Calculated properties

formula	symmetry	case	theory	remark	result	lab value
In$_{2}$TeSe(110) surface	No. 123	film thickness 15.3 Å	DFT-PBE	-	density of electronic states g(E) within roughly 0.2 eV on either side of the Fermi level 0.522 states/eV per atom	-
LaNi4Al	P-6m2	Sn substituting for Al, 1 in 6	DFT-PBEsol	-	lattice parameter a 5.144 Å; length of lattice vector c 3.844 Å; average distance from the dopant site to its 6 nearest neighbors 2.516 Å; relative change in volume per atom 1.572 %	-
Sb$_{4}$SeTe$_{5}$	No. 2	-	HSE06@PBE	doubtful: the step to a band edge, which was taken from another method's bands, may not hold here	calculated energy gap between occupied and unoccupied states 0.000 eV	-
MnFe2Ni	P4/mmm	-	DFT-PBE	doubtful	density of electronic states g(E) within roughly 0.2 eV on either side of the Fermi level 1.068 states/eV per atom; ⟨v$_{F}$⟩ 3.144 10⁵ m/s; spin polarization P close to the Fermi level 8.82 %; highest spin moment of any atom 1.663 Bohr magnetons	-
Nb$_{3}$Ta$_{2}$N$_{5}$	No. 187	neutral point defect V$_{\mathrm{Ta}}$, periodic cell with 40 atoms	DFT-PBEsol	-	average displacement of first-nearest-neighbor atoms away from the defect site 0.075 Å; maximum change in position of a host atom 0.153 Å	-
Sn$_{2}$SSe(100) surface	No. 31	film thickness 4.1 Å	DFT-PBE	-	surface energy σ 0.19 J/m2	-
Ga$_{2}$In$_{3}$Sb$_{2}$As$_{3}$	No. 8	-	DFT-PBE	-	calculated energy gap between occupied and unoccupied states 0.000 eV	-
HgGeSe$_{2}$(100) surface	No. 31	film thickness 7.8 Å	PW91	-	electron affinity 5.01 eV	-
Ga2Al3AsSb4	Imm2	(100) surface, 8.7 Å film	DFT (LDA)	-	electron affinity 4.22 eV	-
PbHgPt$_{10}$Si$_{2}$	No. 47	neutral point defect V$_{\mathrm{Si}}$, periodic cell with 28 atoms	DFT-PBEsol	-	density of electronic states g(E) within roughly 0.4 eV on either side of the Fermi level 0.633 states/eV per atom	-
HfSSe	No. 11	ultrathin sheet, 1-layer-thick film	r2SCAN+D3(BJ)	-	E$_{vac}$ − E$_{VBM}$ 6.18 eV	-
hexagonal CuS	-	-	TPSS	-	density of electronic states g(E) within roughly 0.4 eV on either side of the Fermi level 0.308 states/eV per atom	-
cubic perovskite ZrSrO$_{3}$	-	point defect In$_{\mathrm{Zr}}$, sublattice concentration 1/8	DFT-PBE	doubtful	energy of substitution 7.62 eV	-
Th$_{3}$B$_{2}$C$_{3}$(110) surface	No. 10	film thickness 13.0 Å	SevenNet-l3i5 (machine-learned potential)	-	surface energy σ 0.87 J/m2	-
ZnHgTe$_{2}$(11$\bar{2}$0) surface	No. 160	film thickness 6.7 Å	DFT-r2SCAN	-	surface energy σ 0.22 J/m2	-
HfBa$_{2}$O$_{4}$	No. 139	neutral point defect Ba$_{\mathrm{i}}$, periodic cell with 35 atoms	DFT-PBE	-	maximum change in position of a host atom 0.567 Å	-
ZrTaSi2	R-3m	neutral Si vacancy, 28-atom cell	DFT-r2SCAN	-	average displacement of first-nearest-neighbor atoms away from the defect site 0.059 Å; maximum change in position of a host atom 0.086 Å	-
GaSb(110) surface	-	film thickness 4.3 Å	DFT-HSE06	-	E$_{vac}$ − E$_{VBM}$ 5.22 eV	ionisation energy = 4.79 eV (single crystal, (110) face, 1x1 surface)
WMoCuAl5	Cmmm	under +1.5% of biaxial strain in the (110) plane (on the ordered crystal's own axes)	DFT-PBE	-	density of electronic states g(E) within roughly 0.4 eV on either side of the Fermi level 0.191 states/eV per atom	-
TiSiN$_{2}$O(010) surface	No. 9	film thickness 8.7 Å	DFT-r2SCAN	doubtful: it includes the strain energy of another functional's geometry	surface energy σ 1.66 J/m2	-
tetradymite-type Bi$_{2}$Se$_{2}$Te	-	-	DFT (LDA)	-	calculated band gap 0.40 eV	Bi2Se2Te (alloy, R-3m): band gap = 0.25 eV (ARPES at 10-80 K)
2H-GaP(11$\bar{2}$0) surface	-	film thickness 3.9 Å	DFT-PBE	-	electron affinity 3.79 eV	GaP (F-43m): electron affinity = 3.8 eV
Ti2NbN3	Pmmm	-	DFT-PBEsol	-	formation energy from the elements -1.71 eV atom⁻¹	-
rock-salt ZrN	-	point defect As$_{\mathrm{N}}$, sublattice concentration 1/16	DFT-PBEsol	-	lattice parameter a 4.618 Å; average distance from the dopant site to its 6 nearest neighbors 2.485 Å; relative change in volume per atom 4.237 %	-
Ag2S	Cmcm	(010) surface, 10.4 Å film	DFT-PBEsol	-	surface energy σ 0.24 J/m2	-
ZnO	-	-	PET-OMAD-S (machine-learned potential)	-	volume 11.8 Å3/atom	volume = 11.90 Å³/atom (293 K, diffraction)
NbTaN$_{2}$(10$\bar{1}$0) surface	No. 164	film thickness 5.0 Å	DFT-PBEsol	-	density of electronic states g(E) within roughly 0.2 eV on either side of the Fermi level 0.620 states/eV per atom	-
demicheleite-(I) (BiSI)	-	(010) facet, film thickness 4.2 Å	HSE06@PBE	-	electron affinity 3.85 eV	BiSI (Pnma): electron affinity = 4.3 eV (film, nanostructure, UPS ionisation energy minus optical gap)
Zn$_{2}$BeS$_{2}$Se(11$\bar{2}$0) surface	No. 156	film thickness 3.7 Å	GLLB-SC	-	calculated direct gap E$_{g}$,dir 5.472 eV	-
SnSiO$_{4}$	No. 4	-	DFT-PBEsol	-	mean electronic dielectric constant ε$_{∞}$ 3.141; n$_{∞}$ (orientational average) 1.772	-
Ni$_{2}$GeSi	No. 11	-	DFT-PBEsol	-	formation energy from the elements -0.47 eV atom⁻¹	-
GaInP$_{2}$(11$\bar{2}$0) surface	No. 156	film thickness 4.0 Å	DFT-PBE	-	electron affinity 3.73 eV	-